First-principles data

Within r²SCAN, Rb2NiBr5 (I4mm) is found to have a cell parameter a of 7.532 Å and a c of 9.706 Å.
A sheet of CaC12 (P6/mmm) (layer count 3) was studied in rev-vdW-DF2, where its energy of cleavage equals 0.49 J m-2.
Within GGA-PBEsol, IrCoGa2 (P4/mmm) is found to have an elastic constant C12 of 175.6 GPa, an elastic constant C13 of 171.2 GPa, an elastic constant C33 of 302.7 GPa, an elastic constant C44 of 99.51 GPa, a largest local spin magnetic moment μ_spin of 0.303 μ_B and a Poisson's ratio (Voigt–Reuss–Hill average) of 0.328.
Within GGA-PBEsol, a neutral F_i center in NaBaGaF6 (P312) (27-site supercell, all Δμ = 0 relative to the elemental phases) is found to have an E_f of 0.46 eV.
LaAg2Al3 (P6/mmm) was studied in r²SCAN, where its cell parameter a equals 5.602 Å and its c equals 4.374 Å.
Hf5Zr3N8 (P2/m) was studied in DFT-LDA, where its N(E) within ~0.4 eV of EF equals 0.293 states/eV per atom.
Within r²SCAN, the (110) surface of MgScPtAu (F-43m) (4.6 Å thin film) is found to have a calculated electronic band gap of 0.00 eV.
A neutral v_Pt center (5-fold site) in Ca2Pt3AgGe4 (P-4m2) (30-site supercell, all Δμ = 0 relative to the elemental phases) was studied in HSE (remark: doubtful: it includes the strain energy of another functional's geometry), where its E_f equals 2.37 eV.
Within r²SCAN, CaIr2B2 (Fddd) is found to have a heat of formation of -0.78 eV per atom.
A neutral Ca_i center in CaFeTeO6 (P312) (supercell of 27 atoms) was studied in r²SCAN, where its calculated largest Eg near the Fermi energy equals 0.908 eV and its calculated HOMO-LUMO energy gap ΔEHL equals 0.000 eV.
Within DFT-LDA, a neutral Ag_Bi center in Ag3Bi3ZrS8 (R-3m) (30-site supercell, all Δμ = 0 relative to the elemental phases) (remark: doubtful: it includes the strain energy of another functional's geometry) is found to have an E_f of 1.59 eV.
Sb substituting for Te in Y4GeBi2Te (P2/m) (1 in 4) was studied in GGA-PBEsol, where its N(E) within ~0.4 eV of EF equals 0.252 states/eV per atom.
Within DFT-LDA, an Au_Si center in dicobalt silicide (Pnma) (site fraction 1/8) (remark: doubtful: it includes the strain energy of another functional's geometry) is found to have a substitution energy of 4.14 eV.
potassium hydrosulfide (Cc) was studied in GGA-PBEsol, where its volume equals 30.7 Å3/atom.
Within r²SCAN, a neutral O_i center in La3SnSb2 (Immm) (supercell of 30 atoms) is found to have a N(E) within ~0.4 eV of EF of 0.539 states/eV per atom.
As substituting for O in TiO2-II (Pbcn) (1 in 32) was studied in MS2, where its calculated largest Eg near the Fermi energy equals 1.303 eV and its calculated HOMO-LUMO energy gap ΔEHL equals 0.366 eV. Experiment gives TiO2 (Pbcn) a band gap of 3.18 eV (powder, nanostructure, valence-loss EELS and UV-VIS diffuse reflectance).
Within SevenNet-l3i5 (machine-learned potential), the (100) surface of beta-molybdenum digermanide (6.6 Å thin film) is found to have a surface energy per unit area of 1.33 J m-2.
S substituting for Se in zinc-blende HgSe (F-43m) (1 in 27) was studied in r²SCAN, where its substitution energy equals 0.08 eV.
Within HSE, an In_Cr center in VW4CrN6 (P3m1) (site fraction 1/4) is found to have a total spin magnetic moment of the cell of 11.06 μ_B and a largest local spin magnetic moment μ_spin of 3.027 μ_B.
Within HSE, a Br_I center (site 1 of 2) in KScTl2I6 (R3) (site fraction 1/18) is found to have a calculated largest Eg near the Fermi energy of 3.413 eV and a calculated HOMO-LUMO energy gap ΔEHL of 3.413 eV.
Within r²SCAN, the (110) surface of Sc2Au3Ag (P4mm) (5.0 Å thin film) is found to have a WF of 3.95 eV.
Within rVV10, Bi5SbS4Te5 (Cm) is found to have a calculated Eg^dir of 0.614 eV.
Te5S (P1) was studied in PET-OMAD-S+D3(BJ) (machine-learned potential), where its heat of formation equals -0.01 eV per atom.
Within HSE, a neutral Ag vacancy in CoAg3C6N6 (P-31m) (32-atom cell, from the pure elements) (remark: doubtful: it includes the strain energy of another functional's geometry) is found to have an E_f of 2.66 eV.